Simulation summary

Formula  Space group  Case  Functional  Remark  Result  measured
CdZnSSe  #25  (001) in-plane biaxial strain of +1.6%, no out-of-plane cell relaxation  Stillinger-Weber (force field)  -  E_strained − E_unstrained 5.823 meV/atom; half-trace of the in-plane stress tensor (compression negative) 2.399 GPa  -
MnFe6Pt  #65  at p = 3 GPa  PET-OMat-S (machine-learned potential)  -  V/N 12 Å3/atom  -
diamond-structure elemental silicon  -  at p = 8 GPa  Tersoff (force field)  -  bulk modulus K 131 GPa  Si (Fd-3m) at ambient pressure: bulk modulus 99.2 GPa
Rb2KNbO8  #121  -  HSE06@PBE  -  theoretical minimum vertical band gap 5.334 eV  -
WS2  P63/mmc  -1% biaxial strain in the (0001) plane  HSE06  -  theoretical minimum vertical band gap 2.568 eV  unstrained WS2 (P63/mmc): smallest direct gap 1.97 eV (spectroscopic ellipsometry)
tetragonal tungstia  #129  uniaxial strain ε = +0.75% along [001]  HSE06@PBE  -  theoretical band gap 2.2 eV  WO3 (P21/c): band gap 2.8 eV (n-type)
SiC  P63/mmc  +2% uniaxial strain along [11-20]  r2SCAN  -  near-Fermi-level density of states (DOS, window half-width ≈ 0.2 eV) 0.100 states/eV per atom  -
Sr2Pd5Cd5  #187  -  PET-OMAD-S (machine-learned potential)  -  E_f -0.4 eV atom⁻¹  -
CuAg7O4  #166  -  BLYP+D3(BJ)  -  V/N 17 Å3/atom  -
scandium monoarsenide (ScAs)  #216  -  WC  -  theoretical minimum vertical band gap 1.480 eV  -
ceria (ceric oxide)  -  +4.5% uniaxial deformation along [111], cell otherwise fixed  r2SCAN  -  E_strained − E_unstrained 18.19 meV/atom; uniaxial stress σ (positive in tension) 9.627 GPa  -
AgO4I  I-42m  -  PBE  doubtful: the gap is so narrow that the bands may be crossed or inverted  theoretical band gap 0.1 eV  AgO4I (I41/a): band gap 1.69 eV (direct)
lead(II) zirconate (PbZrO3)  #221  at p = 5 GPa  revTPSS  -  V/N 14 Å3/atom  PbZrO3 (Pbam) at ambient pressure: volume 14.25 Å³/atom (300 K, diffraction)
La2YAlO6  #12  -  LDA  -  direction-averaged hole mass mh (harmonic mean) 1.299 m_0  -
fcc palladium  -  -  PBE  -  near-Fermi-level density of states (DOS, window half-width ≈ 0.2 eV) 2.259 states/eV per atom; average electron speed at the Fermi level 2.734 10⁵ m/s; GH 44.20 GPa; VRH Young's modulus 122.1 GPa; elastic tensor component C11 203.9 GPa; elastic tensor component C12 154.4 GPa  shear modulus 44 GPa (ultrasonic pulse-echo overlap), Young's modulus 113 GPa (fcc), C11 234.1 GPa, C12 176 GPa (cubic, single crystal, 298 K, adiabatic)
Fe3PtCo  #99  -  PBE  -  near-Fermi-level density of states (DOS, window half-width ≈ 0.2 eV) 0.705 states/eV per atom; spin polarization around the Fermi energy -32.09 %; maximum atom-resolved spin moment 2.955 Bohr magnetons  -
GaB5N4P2  #156  -  PBE+D3(BJ)  -  E_f 0.1 eV atom⁻¹  -
TaWO5  #38  -  r2SCAN  -  near-Fermi-level density of states (DOS, window half-width ≈ 0.2 eV) 0.421 states/eV per atom  -
Fe2PtNi9  #123  uniaxial strain ε = +2% along [100]  EAM (force field)  -  V/N 11 Å3/atom  -
Na5Cl4Br  R-3m  -2.4% biaxial strain in the (0001) plane  PET-MAD-S 1.6+D3(BJ) (machine-learned potential)  -  E_strained − E_unstrained 4.126 meV/atom; half-trace of the in-plane stress tensor (compression negative) -1.258 GPa  -
Ni  Fm-3m  -  SevenNet-l3i5 (machine-learned potential)  -  V/N 11 Å3/atom  volume 10.94 Å³/atom (293 K, diffraction)
Fe2CoNi  #123  (100) plane strained biaxially by +0.5%  TPSS  -  magnetic moment 2.0 μB per atom  -
SbSe3  P4/mmm  -  PET-OMAD-S (machine-learned potential)  -  lowest Γ-point phonon frequency excluding acoustic modes (imaginary reported as negative) 42.36 cm-1  -
Y2F3Cl3  #187  -  r2SCAN+rVV10  -  V/N 17 Å3/atom  -